Within HSE06, CaCrF6 (R-3) is found to have a volume of 16.0 Å³ per atom. In the lab, it shows a volume of 14.54 Å³/atom (diffraction).
NaHCl2 (Pnnm) was studied in PBEsol, where its volume equals 20.8 Å³ per atom.